First-principles data

PET-OMAD-S (machine-learned potential) gives Cu2NI [C2] a formation energy of 0.30 eV/atom.
r2SCAN meta-GGA gives ordered W0.5Mo0.5PI [P-6m2] (remark: doubtful: it includes the strain energy of another functional's geometry) a formation energy of 0.33 eV/atom.
vdW-DF-cx gives B2 NiAl [Pm-3m] a formation energy of -0.67 eV/atom. In experiments on it, the formation enthalpy is -28.3 kcal/mol, or -0.614 eV/atom (CsCl type, 298 K).
SevenNet-0 (machine-learned potential) predicts that HfMoN2 [P-6m2] has a formation energy of -1.05 eV/atom.
vdW-DF-C09 predicts that Sr2TaO2S2 [Imm2] has a formation energy of -2.45 eV/atom.
DFT (PBE) predicts that TbPrFe2Si4 [Immm] has a formation energy of -0.47 eV/atom.
PBE+U gives ordered Cs0.5K0.5MnF3 [P4/mmm] a formation energy of -3.02 eV/atom.
PBE+D3(BJ) gives KSn2 [Fd-3m] (remark: doubtful) a formation energy of -0.23 eV/atom.
PET-OMAD-S (machine-learned potential) gives CaHfLi2Sn4 [P4/mmm] a formation energy of -0.46 eV/atom.
DFT (PBE) gives BaSnZr2O6 [P4/mmm] (remark: doubtful: it includes the strain energy of another functional's geometry) a formation energy of -2.79 eV/atom.
TPSS predicts that ordered ScIn0.5Al0.5O3 [P-6m2] (remark: doubtful: it includes the strain energy of another functional's geometry) has a formation energy of -2.87 eV/atom.
DFT (PBEsol) predicts that NiPt [R-3m] (remark: doubtful: it includes the strain energy of another functional's geometry) has a formation energy of -0.02 eV/atom. In experiments on NiPt (P4/mmm), the formation enthalpy is -19 kJ/mol (298 K, calorimetry).